Computed values

Crystal, Space group, Case, experimental value, Method, Result
Sn2TeSe, P4/mmm, -, -, PBEsol, Voigt–Reuss–Hill shear modulus 28.19 GPa; VRH-averaged elastic modulus E 71.63 GPa; largest normal-mode wavenumber at the simulation cell's Brillouin-zone center 111.7 1/cm; isotropic Poisson ratio (VRH) 0.270; longitudinal wave speed c_L in a polycrystal 3.733 km/s; transverse acoustic velocity v_T in polycrystalline form 2.094 km/s
K3Sb, P63/mmc, -, -, PBEsol, Voigt–Reuss–Hill shear modulus 6.83 GPa; VRH-averaged elastic modulus E 17.44 GPa; second-order elastic constant C11 24.84 GPa; second-order elastic constant C12 11.48 GPa; second-order elastic constant C13 3.91 GPa
hexagonal lanthanum oxide, P-3m1, 4 GPa, -, PBEsol, Voigt–Reuss–Hill shear modulus 50.32 GPa; VRH-averaged elastic modulus E 134.8 GPa; second-order elastic constant C11 240.3 GPa; second-order elastic constant C12 148.8 GPa; second-order elastic constant C13 102.8 GPa
niobium phosphide, I4_1md, 12 GPa, "NbP (tetragonal non-centrosymmetric, I41md) at ambient pressure: C11 = 350 GPa (single crystal, 77 K, ultrasound pulse-echo); NbP (tetragonal, I41md) at ambient pressure: C33 = 280 GPa (1.8 K, ultrasound pulse-echo with density)", PBEsol, Voigt–Reuss–Hill shear modulus 126.4 GPa; VRH-averaged elastic modulus E 324.9 GPa; second-order elastic constant C11 413.0 GPa; second-order elastic constant C12 217.9 GPa; second-order elastic constant C13 176.0 GPa; second-order elastic constant C33 327.1 GPa
TaAs, Fdd2, -, -, PBEsol, Voigt–Reuss–Hill shear modulus 105.3 GPa; VRH-averaged elastic modulus E 267.0 GPa; largest normal-mode wavenumber at the simulation cell's Brillouin-zone center 283.6 1/cm; isotropic Poisson ratio (VRH) 0.268; longitudinal wave speed c_L in a polycrystal 5.166 km/s; transverse acoustic velocity v_T in polycrystalline form 2.909 km/s
AgLi2Pb, F-43m, -, -, PET-OMAD-S (machine-learned potential), Voigt–Reuss–Hill shear modulus 15.52 GPa; VRH-averaged elastic modulus E 41.66 GPa; second-order elastic constant C11 49.04 GPa; second-order elastic constant C12 41.53 GPa; second-order elastic constant C44 35.70 GPa; isotropic Poisson ratio (VRH) 0.342
ScTi2B6, R-3m, -, -, PET-OMAD-S (machine-learned potential), Voigt–Reuss–Hill shear modulus 223.6 GPa; VRH-averaged elastic modulus E 490.4 GPa; largest normal-mode wavenumber at the simulation cell's Brillouin-zone center 880.3 1/cm; TiB2–ScB2 mixing energy (P6/mmm endmembers as reference) -1.095 meV atom⁻¹; isotropic Poisson ratio (VRH) 0.097; longitudinal wave speed c_L in a polycrystal 10.79 km/s
Tl2CdCl4, I4/mmm, -, -, vdW-DF2, Voigt–Reuss–Hill shear modulus 5.68 GPa; VRH-averaged elastic modulus E 15.72 GPa; second-order elastic constant C11 38.43 GPa; second-order elastic constant C12 10.08 GPa; second-order elastic constant C13 16.67 GPa
CaLa, P4/mmm, -, -, PET-OMAD-S (machine-learned potential), Voigt–Reuss–Hill shear modulus 6.16 GPa; VRH-averaged elastic modulus E 16.80 GPa; largest normal-mode wavenumber at the simulation cell's Brillouin-zone center 180.6 1/cm; isotropic Poisson ratio (VRH) 0.363; longitudinal wave speed c_L in a polycrystal 2.693 km/s; transverse acoustic velocity v_T in polycrystalline form 1.248 km/s
PbYZn, F-43m, -, -, PET-OMAD-S (machine-learned potential), Voigt–Reuss–Hill shear modulus 12.20 GPa; VRH-averaged elastic modulus E 34.06 GPa; second-order elastic constant C11 81.59 GPa; second-order elastic constant C12 41.12 GPa; second-order elastic constant C44 8.58 GPa; isotropic Poisson ratio (VRH) 0.396
β-AgI, P63mc, at 2 GPa, "AgI (P63mc) at ambient pressure: C11 = 29.3 GPa (295 K), C12 = 21.3 GPa (295 K); AgI (wurtzite, P63mc) at ambient pressure: shear modulus = 4.39 GPa (298 K, Hill average of measured single-crystal constants, ultrasonic pulse); AgI (β, P63mc) at ambient pressure: Young's modulus = 12 GPa, C13 = 19.6 GPa (single crystal, 298 K, constant electric field)", PBEsol, Voigt–Reuss–Hill shear modulus 4.54 GPa; VRH-averaged elastic modulus E 13.18 GPa; second-order elastic constant C11 50.09 GPa; second-order elastic constant C12 41.69 GPa; second-order elastic constant C13 39.87 GPa
NiAs-type titanium monosulfide, -, -, -, PET-OMAD-S (machine-learned potential), Voigt–Reuss–Hill shear modulus 105.9 GPa; VRH-averaged elastic modulus E 253.0 GPa; second-order elastic constant C11 221.1 GPa; second-order elastic constant C12 61.50 GPa; second-order elastic constant C13 104.3 GPa; second-order elastic constant C33 289.0 GPa
B4 zinc oxide, -, 4 GPa, "ZnO (P63mc) at ambient pressure: C12 = 121.1 GPa (single crystal, 300 K), C33 = 211 GPa; ZnO (hexagonal, P63mc) at ambient pressure: C13 = 106.1 GPa; ZnO (wurtzite, P63mc) at ambient pressure: shear modulus = 45 GPa, Young's modulus = 124 GPa (Voigt average from measured single-crystal stiffnesses), C11 = 206 GPa (298 K)", PET-OMAD-S (machine-learned potential), Voigt–Reuss–Hill shear modulus 35.14 GPa; VRH-averaged elastic modulus E 98.24 GPa; second-order elastic constant C11 208.9 GPa; second-order elastic constant C12 142.4 GPa; second-order elastic constant C13 126.6 GPa; second-order elastic constant C33 231.3 GPa
antifluorite Li2Se, Fm-3m, -, -, PET-OMAD-S (machine-learned potential), Voigt–Reuss–Hill shear modulus 23.86 GPa; VRH-averaged elastic modulus E 57.94 GPa; second-order elastic constant C11 63.39 GPa; second-order elastic constant C12 18.98 GPa; second-order elastic constant C44 25.04 GPa; isotropic Poisson ratio (VRH) 0.214
L12 Al3Li, -, -, -, PET-OMAD-S (machine-learned potential), Voigt–Reuss–Hill shear modulus 41.89 GPa; VRH-averaged elastic modulus E 101.8 GPa; second-order elastic constant C11 113.9 GPa; second-order elastic constant C12 32.54 GPa; second-order elastic constant C44 42.73 GPa; largest normal-mode wavenumber at the simulation cell's Brillouin-zone center 370.7 1/cm
strontium nitride chloride, R-3m, -, -, PBEsol, Voigt–Reuss–Hill shear modulus 32.12 GPa; VRH-averaged elastic modulus E 80.25 GPa; second-order elastic constant C11 102.6 GPa; second-order elastic constant C12 31.55 GPa; second-order elastic constant C13 29.83 GPa